DFT results

crystal  symmetry  lab value  functional  volume [Å3/atom]
Mg4ZnCdO6  Pm  -  optPBE-vdW  10.5
Cs2CdSbH  P2_1/m  -  r2SCAN meta-GGA  39.0
TiTa2W8  C2/m  -  EAM (force field)  16.3
Ag5Cu3  Pmm2  -  MACE-MPA-0 (machine-learned potential)  15.9
Na2CdSiSe3S  Cm  -  PET-OMAD-S (machine-learned potential)  22.5
Zr3Ti3GaBi2  P-62m  -  rSCAN  20.7
InGeGaTe3  P3m1  -  DFT (PBEsol)  26.5
Na2H6PtO6  P-3  volume = 9.33 Å³/atom (diffraction)  rVV10  9.0
NbMnRuGa  F-43m  -  DFT (PBEsol)  13.7
NiPd5Si3  Amm2  -  DFT (PBEsol)  13.5
monoclinic fergusonite LuNbO4  -  -  HSE06 hybrid DFT  11.9
YSc3Sb4  Cmmm  -  r2SCAN meta-GGA  26.7
ScPt5  P6/mmm  -  r2SCAN meta-GGA  17.6
TaMoRuCo5  Amm2  -  MACE-MPA-0 (machine-learned potential)  12.3
AuBi  Fm-3m  -  r2SCAN meta-GGA  25.5
In3AlAs3P  P4/mmm  -  DFT (PBEsol)  21.0